At the vdW-DF level, AgO4I (I-42m) (+1% biaxial strain in the (001) plane) shows a calculated smallest direct gap of 0.834 eV. At the PET-MAD-S 1.6 (machine-learned potential) level, orthorhombic Cs2O3Pb (#36) (uniaxial strain ε = -1% along [001]) shows an energy relative to the unstrained cell of 0.599 meV/atom and a uniaxial stress, positive in tension of -0.840 GPa. At the PBE level, trigonal CSi (#156) shows a calculated band gap of 1.76 eV. In the lab, CSi (phase not stated) shows a band gap of 3.26 eV. According to AM05, orthorhombic MgO2Sn (#74) has a mean electron mass of 0.30 electron masses. According to r2SCAN+D3(BJ), tetragonal BGeLiO4 (#82) ((001) in-plane biaxial strain of +2.4%, no out-of-plane cell relaxation) has a mean electron mass of 0.57 electron masses. At the PET-OMat-S (machine-learned potential) level, tetragonal LaO4V ((100) in-plane biaxial strain of +2%, no out-of-plane cell relaxation) shows an energy relative to the unstrained cell of 10.62 meV/atom and a mean in-plane stress, positive in tension of 5.137 GPa. At the LDA level, tetragonal FeInSe2 (#140) (remark: doubtful) shows a volume of 20.3 Å³ per atom. According to rev-vdW-DF2, rhombohedral ordered Sn2.5Ge0.5C2 (#160) has a volume of 18.4 Å³ per atom. At the PBE0 level, InAlO3 (P63/mmc) shows a calculated band gap of 4.49 eV. At the PW91 level, cubic Ag3Pt (#221) (remark: without LO-TO splitting) shows a top optical phonon of 169 cm⁻¹. According to r2SCAN, monoclinic C3Hf2N3Zr4 (#8) has a density of 8.932 g/cm³, a mean distance to the nearest neighbour of 2.293 Å, a lattice constant a of 17.01 Å, a lattice constant b of 3.275 Å, a lattice constant c of 5.663 Å and a β of the conventional cell of 109.4 °. At the LDA level, rhombohedral ordered AlAs0.5Sb0.5 (#160) shows a lowest optical phonon at the zone centre (negative if imaginary) of 59.23 cm⁻¹. According to PBE, tetragonal Fe5NiRh4 (#83) has a net moment of 2.04 μB per atom. At the PBE+U level, hexagonal Gd3GeIr6Si2 (#194) shows a net moment of 1.77 μB per atom. According to r2SCAN+rVV10, VReS4 (P-6m2) has a density of states within about 0.2 eV of the Fermi level of 0.930 states/eV per atom. At the HSEsol level, orthorhombic AlGa2P2Sb (#44) (keeping the Ga2AlAs2Sb lattice) shows a calculated smallest direct gap of 1.192 eV. According to PW91, a 2D sheet of Ga2PbTe4 has a density of states within about 0.2 eV of the Fermi level of 0.260 states/eV per atom. According to GFN1-xTB (tight binding), willemite-II N4Si3 (uniaxial strain ε = +1.5% along [001]) has a volume of 10.5 Å³ per atom. In experiments on unstrained N4Si3 (P63/m), the volume is 10.39 Å³/atom (200 K, diffraction). According to PBEsol, tetragonal Pb3PtS7Zr (#107) (remark: doubtful) has a density of states within about 0.4 eV of the Fermi level of 0.244 states/eV per atom. At the PBE+U level, rhombohedral Ag6CrCuF12 (#148) shows a volume of 15.6 Å³ per atom. According to PBE, orthorhombic NiPtSi2 (#26) (biaxial ε∥ = -2.25%, (001) plane) has a density of states at the Fermi level of 0.243 states/eV per atom, an energy relative to the unstrained cell of 12.94 meV/atom and a mean in-plane stress, positive in tension of -6.528 GPa. According to PBEsol, rhombohedral O6PbSc2Sn (#146) (applied [1-100]–[11-20] shear of +6.75%) has a mean distance to the nearest neighbour of 2.087 Å, a shortest distance from Sc to its first shell of neighbours of 2.019 Å and a longest distance from Sc to its first shell of neighbours of 2.283 Å. According to LDA, CuAl3 (Pm-3m) has a density of states within about 0.2 eV of the Fermi level of 0.352 states/eV per atom, a mean Fermi velocity of 12.22 10⁵ m/s, a shear modulus (Hill average) of 39.98 GPa, a Young's modulus (Hill average) of 106.5 GPa, an elastic constant C11 of 185.9 GPa and an elastic constant C12 of 64.89 GPa. According to WC, monoclinic C3Ge3Si5Ta (#6) (remark: doubtful: it includes the strain energy of another functional's geometry) has an energy of formation of 0.28 eV per atom. At the revPBE+D3(BJ) level, rhombohedral GaNaSTe (#160) (remark: doubtful) shows a hole mass (harmonic mean over directions) of 0.564 m_e. According to PET-OMAD-S (machine-learned potential), α-LiFeO2-type InLiO2 (uniaxial strain ε = +2% along [001]) has a lowest optical phonon at the zone centre (negative if imaginary) of 126.8 cm⁻¹. According to HSEsol, Al2PCl2Br (P2/m) (+3% shear strain between [001] and [010]) (remark: doubtful: the cell may not be fully relaxed) has a calculated smallest direct gap of 2.680 eV. According to PET-OMat-S (machine-learned potential), TiW3CN3 (P3m1) (remark: without LO-TO splitting) has a top optical phonon of 701 cm⁻¹. At the PBE level, orthorhombic Li2O7P2Pd (#74) (+2.25% strain along [100], no Poisson relaxation) (remark: doubtful) shows a hole mass (harmonic mean over directions) of 1.490 m_e. According to HSEsol, tetragonal ordered In0.25Ga0.25Sc0.5N (#111) has a calculated smallest direct gap of 3.077 eV. At the PBE level, trigonal CdS (#156) shows a hole mass (harmonic mean over directions) of 0.302 m_e. In experiments on CdS (wurtzite, zincblende), the hole mass is 0.8 m_e (300 K). According to SCAN, trigonal CoIr (#164) has a calculated band gap of 0.00 eV.